Calculations on epsilon-Bi2O3 with r2SCAN yield a b of 12.69 angstrom, a unit-cell edge length c of 5.603 angstrom, a calculated density of 8.557 g cm⁻³, a mean nearest-neighbor separation of 2.118 angstrom, a minimum first-shell distance around Bi of 2.099 angstrom and a longest Bi–X distance (X = first-shell neighbor) of 2.558 angstrom. When it is measured, a = 4.955, b = 12.73, c = 5.585 Å (293 K, diffraction, on the paper's own axes). When Bi2O3 (monoclinic, P21/c) is measured, the density is 9200 kg/m³.
Calculations on C32H34N2O2S2 [No. 2] with r2SCAN+D3(BJ) (remark: doubtful) yield a b of 8.204 angstrom and a unit-cell edge length c of 15.86 angstrom. Measurements on it find a = 5.055, b = 8.317, c = 16.473 Å (single crystal, 173 K, single-crystal X-ray diffraction, on the paper's own axes).
Calculations on C16H22O8 [No. 2] with r2SCAN+D3(BJ) yield a b of 7.509 angstrom, a unit-cell edge length c of 9.187 angstrom, a calculated density of 1.370 g cm⁻³, a mean nearest-neighbor separation of 1.143 angstrom, a minimum first-shell distance around O of 1.208 angstrom and a longest O–X distance (X = first-shell neighbor) of 1.459 angstrom. When it is measured, a = 7.752, b = 9.354, c = 6.814 Å (293 K, X-ray diffraction, on the paper's own axes).
Calculations on C18H10Cl2N2O4 [No. 14] with r2SCAN+D3(BJ) (remark: doubtful: two programs disagree under rVV10) yield a b of 3.753 angstrom.
With HSE06, we obtain for CsAuS2O8 [No. 2] (remark: doubtful: two programs disagree under PBEsol) a b of 5.348 angstrom.
With PBEsol, we obtain for AgAsF4 [Pmn21] (remark: doubtful) a b of 6.074 angstrom.
With PBEsol, we obtain for LiUFe4As4 [Cmmm] (remark: doubtful) a b of 9.746 angstrom.
Calculations on BaGe2O3 [No. 15] (at 2 GPa) with r2SCAN (remark: doubtful: two programs disagree under PBEsol) yield a b of 10.49 angstrom.
With r2SCAN+D3(BJ), we obtain for C8H10N2O3 [No. 9] (at 4 GPa) (remark: doubtful: two programs disagree under rVV10) a b of 7.859 angstrom and a unit-cell edge length c of 7.416 angstrom. Measurements on C8H10N2O3 (Cc) find a = 14.15, b = 9.285, c = 8.108 Å (single crystal, 223 K, single-crystal X-ray diffraction, on the paper's own axes).
Calculations on Sr2Ni6Sn [C2/m] with r2SCAN yield a b of 5.557 angstrom, a calculated density of 7.110 g cm⁻³, a mean nearest-neighbor separation of 2.521 angstrom and a conventional-cell β of 104.7 deg.
With r2SCAN+D3(BJ), we obtain for C10H34N4Rb2O22P4 [No. 2] (remark: doubtful) a b of 6.944 angstrom.
Calculations on InAsO4 [No. 20] with r2SCAN (remark: doubtful: two programs disagree under PBEsol) yield a b of 7.400 angstrom.
Calculations on C8H6N2O2Se4 [No. 2] (-0.8% biaxial strain in the (100) plane) with r2SCAN+D3(BJ) yield a b of 5.946 angstrom, a unit-cell edge length c of 10.56 angstrom, a calculated density of 2.770 g cm⁻³, a mean nearest-neighbor separation of 1.320 angstrom, a minimum first-shell distance around N of 1.359 angstrom and a longest N–X distance (X = first-shell neighbor) of 1.456 angstrom.
Calculations on Pt2B [No. 58] (at 4 GPa) with r2SCAN yield a b of 5.601 angstrom, a unit-cell edge length c of 3.269 angstrom, a calculated density of 17.18 g cm⁻³ and a mean nearest-neighbor separation of 2.149 angstrom.
Calculations on CdAuF5 [No. 2] with PBEsol (remark: doubtful) yield a b of 5.066 angstrom.
With r2SCAN+D3(BJ), we obtain for C14H14N4O6 [No. 2] (+1.5% uniaxial strain along [100]) a b of 7.354 angstrom, a unit-cell edge length c of 12.35 angstrom, a calculated density of 1.673 g cm⁻³, a mean nearest-neighbor separation of 1.135 angstrom, a minimum first-shell distance around O of 1.239 angstrom and a longest O–X distance (X = first-shell neighbor) of 1.269 angstrom. When C14H14N4O6 (P-1) is measured, a = 3.671, b = 7.603, c = 12.478 Å (single crystal, 100 K, single-crystal X-ray diffraction, on the paper's own axes).